Calculated properties

LDA predicts that the (100) surface of CoCrAs2 in Pmn21 (3.5 Å film) has an average DOS within approximately ±0.4 eV of the Fermi level of 1.150 states/eV per atom, a near-EF spin polarization of 1.86 % and a maximum local spin moment of 1.999 μ_B.

PET-MAD-S 1.6 (machine-learned potential) gives monoclinic Cd₃S₂Se in Cc a formation energy of -0.81 eV/atom.

HSE06 gives a (100)-oriented tetragonal ScSbTe surface in I4/mmm (4.1-Å-thick slab) an electron affinity (EA) of 3.98 eV.

PBEsol gives In(V) in cubic HfV₂O₇ in Pa3̄ (site fraction 1/8) a net spin magnetic moment per cell of 2 μ_B and a maximum local spin moment of 0.350 μ_B.

r²SCAN+SOC predicts that tetragonal TiRhPtZn in I4̄m2 has an atomic volume of 14.3 Å³ per atom.

LDA gives Hf(Sc) (11-fold site) in trigonal Sc₆RuP₂ in P31m (site fraction 1/18) (remark: doubtful: it includes the strain energy of another functional's geometry) an energy of substitution of 0.34 eV.

PBEsol+DMFT predicts that tetragonal MnPt₁₂In₃ in P4/mmm has a maximum long-time d-shell magnetic moment in the paramagnetic phase of 3.908 μ_B and a highest instantaneous on-site magnetic moment of the d electrons of 4.017 μ_B.

MACE-MPA-0 (machine-learned potential) predicts that a (001)-oriented tetragonal TaNi₄P₂ surface in P4₂/mnm (3.5-Å-thick slab) has an E_surf of 1.70 J m⁻².

HSE06 predicts that V(As)[0] in tetragonal Pt₅GaAs in P4/mmm (28-atom supercell, elemental reference states) (remark: doubtful: it includes the strain energy of another functional's geometry) has a formation energy E_f of 3.79 eV.

PET-OMat-S (machine-learned potential) gives EuZn2 in Imma an atomic volume of 22.4 Å³ per atom.

r²SCAN+D3(BJ)-ATM+SOC gives the (100) surface of BaCu2GaS4 in I-42m (12.7 Å film) an average DOS within approximately ±0.2 eV of the Fermi level of 0.736 states/eV per atom.

r²SCAN gives a (010)-oriented double perovskite Ca₂FeOsO₆ surface in P2₁/c (5.5-Å-thick slab) a mean nearest-neighbour distance of 1.957 Å, a slab thickness d between the centres of the outermost atoms of 4.826 Å and a shortest nearest-neighbor distance of 1.796 Å.

PBEsol+DMFT gives vanadium replacing Ag in chalcopyrite AgAlSe₂ (25% V substitution) a maximum long-time d-shell magnetic moment in the paramagnetic phase of 3.813 μ_B and a highest instantaneous on-site magnetic moment of the d electrons of 3.870 μ_B.

r²SCAN predicts that V(Mn)[0] in monoclinic Sc₂MnNi₂ in C2/m (30-atom supercell, elemental reference states) has a formation energy E_f of 1.80 eV.

PET-MAD-S 1.6 (machine-learned potential) gives BaSr3Au4Sn2 in C2 an isotropic shear modulus μ (Hill approximation) of 18.49 GPa, a polycrystalline Young's modulus (Hill) of 49.19 GPa, a highest zone-center phonon frequency of the computed cell of 131.3 cm⁻¹, a Ba₂Au₂Sn–Sr₂Au₂Sn mixing energy (Immm endmembers as reference) of 8.637 meV per atom, a Poisson's ratio (Voigt–Reuss–Hill average) of 0.330 and a polycrystalline P-wave velocity of 2.946 km/s.

r²SCAN+rVV10+SOC gives tetragonal SrMoNiP₂ in I4̄m2 an average DOS within approximately ±0.4 eV of the Fermi level of 0.471 states/eV per atom.

BEEF-vdW predicts that monoclinic TaMoReSe₆ in Cm has an average electron effective mass of 1.12 mₑ.

rev-vdW-DF2 predicts that a (101)-oriented tetragonal Rh₃Si surface in I4/mcm (10.8-Å-thick slab) has an electron work function of 5.20 eV.

r²SCAN predicts that tetragonal SrMg₄Y₃ in P4/mmm has an a-axis length of 5.530 Å and a lattice parameter c of 7.757 Å.

PET-OMat-S (machine-learned potential) gives the (110) surface of Si2CGe in Fmm2 (13.0 Å film) an E_surf of 0.98 J m⁻².

r²SCAN gives a (100)-oriented tetragonal Cu₃Ge surface in I4/mmm (14.7-Å-thick slab) an electron work function of 4.69 eV. Experiment gives Cu3Ge (ε1 (orthorhombic), Pmmn) a work function of 4.47 eV (film, epitaxial on c-plane sapphire, twinned, average over surface, KPFM).

MACE-MPA-0 (machine-learned potential) gives a (010)-oriented orthorhombic MnRh₆Al₅ surface in Cmmm (12.6-Å-thick slab) an E_surf of 1.96 J m⁻².

PBEsol gives the (110) surface of Sc4PS4 in I4/m (17.3 Å film) an electron work function of 3.81 eV.

PET-OMat-S (machine-learned potential) predicts that hexagonal TaSi₂ has an elastic tensor component C44 of 120.4 GPa, a Poisson's ratio (Voigt–Reuss–Hill average) of 0.212, a polycrystalline P-wave velocity of 6.276 km/s, a transverse wave speed cT in a polycrystalline solid of 3.795 km/s and a ΘD (elastic) of 509.8 K. Measurements on it find a C44 of 143.7 GPa (resonant ultrasound spectroscopy), a Poisson's ratio of 0.19 (295 K, resonant ultrasound) and a Debye temperature of 552 K (from elastic constants by resonant ultrasound spectroscopy).

MS-B86bl gives monoclinic Bi₂SbGaTe₆ in Pm (remark: doubtful: it includes the strain energy of another functional's geometry) a formation energy of -0.15 eV/atom.

MS-PBEl gives Cu4Co2SiGeO10 in Cm (remark: doubtful: it includes the strain energy of another functional's geometry) a Cu₂CoSiO₅–Cu₂CoGeO₅ mixing energy (C2/m endmembers as reference) of -28.59 meV per atom.

r²SCAN predicts that Bi(Sb) in trigonal Hf₆IrSb₂ in P31m (site fraction 1/6) has an a-axis length of 7.799 Å, a lattice parameter c of 3.623 Å, a ⟨dNN⟩ (dopant site, 9-fold coordination) of 3.025 Å and a change in cell volume per atom of 0.620 %.

r²SCAN predicts that Ta substituting for Ti in Ti3Pd in Pm-3n (1 in 24) has an a-axis length of 5.045 Å, a ⟨dNN⟩ (dopant site, 14-fold coordination) of 2.938 Å and a change in cell volume per atom of 0.260 %.

r²SCAN gives orthorhombic Rb₂PdF₂Cl₂ in Pmm2 an a-axis length of 3.926 Å, a lattice constant b of 6.781 Å and a lattice parameter c of 6.774 Å.

AM05 gives the (010) surface of P4N6O in Pnnm (10.3 Å film) a theoretical VBM–CBM gap of 2.28 eV.

r²SCAN predicts that tetragonal Rb₂CaAgF₆ in P4/mmm has an average DOS within approximately ±0.4 eV of the Fermi level of 0.220 states/eV per atom.

PBEsol predicts that Pb(Cr) (next to 2 Br and 4 Te) in a sheet of ordered CrTeBr₀.₅I₀.₅ (site fraction 1/12) has an average DOS within approximately ±0.4 eV of the Fermi level of 0.335 states/eV per atom, a near-EF spin polarization of 66.19 %, a net spin magnetic moment per cell of 32.43 μ_B and a maximum local spin moment of 3.041 μ_B.